First-principles data

formula  space group  case  theory  remark  V/N [Å³/atom]  observed
monoclinic Cu2GeS3  Cc  -0.8% uniaxial strain along [001]  r2SCAN meta-GGA  -  18.2  -
NaCd2GaS4  I-42m  -  GGA-PBEsol  -  23.8  -
ScIn4N5  I-4m2  -  PET-MAD-S 1.6 (machine-learned potential)  -  15.4  -
BNi2  I4/mcm  P = 8 GPa  r2SCAN meta-GGA  -  8.3  BNi2 (I4/mcm) at ambient pressure: volume = 8.82 Å³/atom (diffraction)
AsGa2InP2  I-4m2  -  r2SCAN meta-GGA  -  22.8  -
AuInS2  R-3m  -  HSE06 hybrid DFT  -  23.9  -
CdAlGaSe3Te  P1  -  SOGGA  -  26.5  -
Pb3SeTe2  P-3m1  -  CHGNet 0.3.0 (machine-learned potential)  -  33.7  -
AsNa2S4Sc  P2/m  -  r2SCAN meta-GGA  -  20.1  -
RbTeTl  R3m  -  r2SCAN meta-GGA  -  44.0  -
CaO7Si2Sn  C2  -  GGA-PBEsol  -  12.1  -
trigonal BaSi2  P-3m1  uniaxial strain ε = -2.4% along [0001]  PET-OMat-S (machine-learned potential)  -  25.7  unstrained BaSi2 (P-3m1): volume = 25.20 Å³/atom (diffraction)
Mo3Ta2  I4/mmm  -  SevenNet-0 (machine-learned potential)  -  16.8  -
AsGaO4  Cmmm  -  MACE-MPA-0 (machine-learned potential)  -  10.0  AsGaO4 (P3121): volume = 13.63 Å³/atom (293 K, diffraction)
CuAu-ordered CuInS2  -  -1% biaxial strain parallel to (001)  GGA-PBEsol  -  20.6  unstrained CuInS2 (I-42d): volume = 21.22 Å³/atom (diffraction)
GaPSe4  P-42c  -  rVV10  -  28.4  -
Ge2NiPd2Ru  P-4m2  uniaxial strain ε = +1.5% along [001]  SOGGA  -  14.0  -
antiperovskite NSbSr3  -  -2% biaxial strain parallel to (001)  AM05  -  26.6  -
BiO3Sc  Cc  +1.5% biaxial strain parallel to (100)  GGA-PBEsol  -  13.8  unstrained BiO3Sc (C2): volume = 13.73 Å³/atom (diffraction)
BaGa2Pd2Sc  P-3m1  -  optB88-vdW  -  22.1  -
Bi2O4Sr  C2/m  -  r²SCAN+D3(BJ)-ATM  -  18.1  -
LaSeO3Cl  P21/m  -  SevenNet-l3i5+D3(BJ) (machine-learned potential)  -  23.3  -
Cl3F3GaTl  P1  -  BLYP  -  21.7  -
C3Ta4Zr2  P31m  -  HSE06 hybrid DFT  -  14.7  -
GeLa2Si  Pmc2_1  -  MACE-MPA-0 (machine-learned potential)  -  26.0  -
Cd2S4Sn  I-42m  -  r2SCAN meta-GGA  -  26.8  -
AlNiRuTi  F-43m  -  r2SCAN meta-GGA  -  13.2  -
Al2CFe2La2  C2/m  +0.8% biaxial strain parallel to (001)  SevenNet-l3i5 (machine-learned potential)  -  18.7  -
TiCu2Al  Fm-3m  -  DFT-LDA  -  12.8  volume = 13.66 Å³/atom (diffraction)
HfTiO4  P-421m  -  GGA-PBEsol  -  11.4  -
orthorhombic GeTe  -  -  DFT-LDA  -  26.4  GeTe (Fm-3m): volume = 26.81 Å³/atom (diffraction)
Ca2FeLaO6  Fm-3m  -  r2SCAN meta-GGA  not the ground state  13.7  -